{"compound": "MoIr", "space_group": "P4/mmm", "system": "(110) surface, 9.7 Å film", "method": "MACE-MPA-0 (machine-learned potential)", "surface energy σ [J/m²]": 3.1}
{"compound": "Th3P4-type Pa₃As₄", "system": "Si dopant on an As site, 1 of 16 replaced", "method": "PBEsol", "mean density of states in a window of roughly ±0.4 eV centred on E_F [states/eV per atom]": 1.569}
{"compound": "MoPt₄", "space_group": "I4/mmm", "system": "(110) surface, film 7.7 angstroms in thickness", "method": "r2SCAN+SOC", "surface energy σ [J/m²]": 2.3}
{"compound": "gamma-gallium selenide", "space_group": "R3m", "system": "Li dopant on a Se site (site 2 of 2), 1 of 14 replaced", "method": "MS0", "computed maximum gap around the Fermi energy [eV]": 0.558, "computed energy of the lowest unoccupied state relative to the highest occupied state [eV]": 0.000, "experimental value": "undoped GaSe (R3m): band gap 2.0 eV"}
{"compound": "CaZrV₂O₈", "space_group": "I4̄m2", "system": "(100) surface, film 3.5 angstroms in thickness", "method": "r2SCAN+D3(BJ)-ATM", "E_vac − E_CBM [eV]": 4.3}
{"compound": "Ta₃Nb₂W₅", "space_group": "P2/m", "system": "(110) surface, film 7.1 angstroms in thickness", "method": "HSE06", "remark": "doubtful", "mean density of states in a window of roughly ±0.2 eV centred on E_F [states/eV per atom]": 0.664}
{"compound": "NbVMo₆", "space_group": "P4/mmm", "system": "Ta dopant on a Nb site, 1 of 4 replaced", "method": "LDA", "mean density of states in a window of roughly ±0.4 eV centred on E_F [states/eV per atom]": 0.557}
{"compound": "LN-type zinc metatitanate", "system": "Pt dopant on a Zn site, 1 of 8 replaced", "method": "rev-vdW-DF2", "remark": "doubtful: it includes the strain energy of another functional's geometry", "substitution energy [eV]": 4.1}
{"compound": "Ru2PtNiAl4", "space_group": "P4mm", "method": "rev-vdW-DF2", "mean density of states in a window of roughly ±0.4 eV centred on E_F [states/eV per atom]": 0.438}
{"compound": "CuIn2AsS2", "space_group": "I-4m2", "system": "(100) surface, 4.1 Å film", "method": "r2SCAN+D3(BJ)", "surface energy σ [J/m²]": 0.5}
{"compound": "CaPtAl", "system": "film, in (100) orientation,, thickness of about 7 Å, with substitution of the outermost Al by Ga", "method": "HSE06", "remark": "doubtful", "work function Φ [eV]": 4.0}
{"compound": "Ag₂ZnSiS₂Te₂", "space_group": "Fmm2", "method": "PBEsol", "heat of formation [eV per atom]": -0.2}
{"compound": "Cs₂InCrI₅Cl", "space_group": "I4mm", "method": "r²SCAN", "remark": "not the ground state", "heat of formation [eV per atom]": -1.3}
{"compound": "half-Heusler ErNiSb", "system": "(110) surface, film 6.6 angstroms in thickness", "method": "PBEsol", "mean nearest-neighbour distance [Å]": 2.607, "film thickness measured between the outermost atomic centers [Å]": 4.579, "smallest interatomic separation [Å]": 2.547}
{"compound": "cadmium germanium phosphide chalcopyrite", "system": "As dopant on a P site, 1 of 16 replaced", "method": "HSE06", "computed maximum gap around the Fermi energy [eV]": 1.621, "computed energy of the lowest unoccupied state relative to the highest occupied state [eV]": 1.621, "experimental value": "undoped CdGeP2 (chalcopyrite, I-42d): band gap 1.8 eV (298 K)"}
{"compound": "Hf2Zr2Co2In5", "space_group": "P2/m", "system": "neutral Zr interstitial, 33-atom cell", "method": "r²SCAN", "mean density of states in a window of roughly ±0.4 eV centred on E_F [states/eV per atom]": 0.510}
{"compound": "Ni₆Cu₃Sn₂Sb", "space_group": "P3̄m1", "system": "Pd dopant on a Ni site (next to 4 Cu, 1 Sb and 3 Sn), 1 of 24 replaced", "method": "PBEsol", "substitution energy [eV]": -0.3}
{"compound": "ScTi₃", "space_group": "Pmmn", "system": "(001) surface, film 20.9 angstroms in thickness", "method": "r²SCAN", "mean density of states in a window of roughly ±0.2 eV centred on E_F [states/eV per atom]": 1.160}
{"compound": "In2S3", "space_group": "Cmc21", "method": "r2SCAN+D3(BJ)-ATM", "computed E_g (direct) [eV]": 1.844, "experimental value": "In2S3 (β, I41/amd): smallest direct gap 2.03 eV (300 K, optical)"}
{"compound": "Pt₂Pd₉Ag", "space_group": "P4/mmm", "system": "neutral interstitial O atom, 24-site supercell", "method": "PBEsol", "mean density of states in a window of roughly ±0.4 eV centred on E_F [states/eV per atom]": 1.384}
{"compound": "iron disilicide", "space_group": "P4/mmm", "system": "(110) surface, film 7.6 angstroms in thickness", "method": "PBEsol", "work function Φ [eV]": 4.9, "experimental value": "FeSi2 (Cmce): work function 4.7 eV (film, ultraviolet photoelectron spectroscopy)"}
{"compound": "LuAuAl", "space_group": "P31m", "system": "Zn dopant on an Al site, 1 of 9 replaced", "method": "HSE06", "mean density of states in a window of roughly ±0.4 eV centred on E_F [states/eV per atom]": 0.416}
{"compound": "Hf₃ZrPd₂", "space_group": "P4mm", "method": "PBEsol", "mean density of states in a window of roughly ±0.2 eV centred on E_F [states/eV per atom]": 0.645}
{"compound": "ZrNb₂C₂", "system": "film, in (100) orientation,, thickness ≈ 10 Å, indices referred to the ordered cell", "method": "HSE06", "work function Φ [eV]": 3.4}